First-principles data

[DFT-HSE06] YCuS2 (P212121): calculated lowest direct band-gap energy E_dir = 2.109 eV
[DFT-HSE06] In₃AlAs₄(112̄0) surface (P3m1), 6.3 Å film: calculated lowest direct band-gap energy E_dir = 1.626 eV
[PBEsol+D3(BJ)] GaAl₄AsSb₄(112̄0) surface (R3m), 4.3 Å film: calculated lowest direct band-gap energy E_dir = 1.660 eV
[HISS] Ge3Se2Te (P21/m), (010) surface, 4.0 Å film: calculated lowest direct band-gap energy E_dir = 2.258 eV
[HLE17] SnPt₃S₈ (P2/m): calculated lowest direct band-gap energy E_dir = 1.532 eV
[HSE03] Ga2Al3N5 (I4/mmm), (001) surface, 10.3 Å film: calculated lowest direct band-gap energy E_dir = 3.858 eV [experiment: Al0.6Ga0.4N (alloy, wurtzite, P63mc): band gap = 4.72 eV (film, 295 K, optical transmission)]
[DFT-r2SCAN] Bi5Sb7 (Cm), (010) surface, 6.6 Å film: calculated lowest direct band-gap energy E_dir = 0.617 eV
[WC] bismuth oxyselenide (C2/c): calculated lowest direct band-gap energy E_dir = 1.413 eV
[DFT-r2SCAN] GaAlAsSb (Pmm2), (100) surface, 10.5 Å film: calculated lowest direct band-gap energy E_dir = 1.065 eV
[DFT (LDA)] Sb₂STe₂ (Pm) (remark: doubtful: the gap is so narrow that the bands may be crossed or inverted): calculated lowest direct band-gap energy E_dir = 0.164 eV
[DFT-HSE06] BaMgBiF(100) surface (P4/nmm), 11.6 Å film: calculated lowest direct band-gap energy E_dir = 1.167 eV [experiment: bulk BaMgBiF (LaOAgS-type (1111) tetragonal, P4/nmm): band gap = 0.9 eV (powder, diffuse reflectance)]
[HSE12s] InPS2Se2 (C2), (100) surface, 14.7 Å film: calculated lowest direct band-gap energy E_dir = 2.629 eV
[DFT (LDA)] BeZnS₂(112̄0) surface (Cm), 7.2 Å film: calculated lowest direct band-gap energy E_dir = 3.114 eV
[r2SCAN+rVV10] BiAsSe₃ (R3m), 2D form, 2 layers: calculated lowest direct band-gap energy E_dir = 0.768 eV
[HISS+SOC] Ga₃AlPAs₃(112̄0) surface (P3m1), 4.0 Å film: calculated lowest direct band-gap energy E_dir = 2.889 eV
[DFT-HSE06] Cd4AsSe2I (I-42m), (100) surface, 12.4 Å film: calculated lowest direct band-gap energy E_dir = 1.783 eV